Calculated properties

C₂CuN₂S₂ in P1̄ by vdW-DF-cx => theoretical band gap 0.0 eV [experiment: band gap = 1.3 eV (triclinic chain structure, powder, diffuse reflectance)]
AlCu in R3̄m, uniaxially strained by -1.2% along [0001] by PBEsol (remark: without LO-TO splitting) => highest zone-center phonon frequency 318 cm⁻¹
CdHg₃Te₄ in P4̄m2, [100], [001] shear strain component = +4.5% by HSE06 (remark: doubtful: the step to a band edge, which was taken from another method's bands, may not hold here) => theoretical band gap 0.2 eV
hexagonal GeSb4Te7 in P-3m1 by rVV10 => lattice constant a 4.378 Å, lattice constant c 23.94 Å, density 6.072 g/cm³, mean distance to the nearest neighbour 3.073 Å, shortest distance from Ge to its first shell of neighbours 3.056 Å, longest distance from Ge to its first shell of neighbours 3.056 Å [experiment: a = 4.21, c = 23.65 Å (hexagonal), density = 6.503 g/cm³ (trigonal, calculated from lattice parameters)]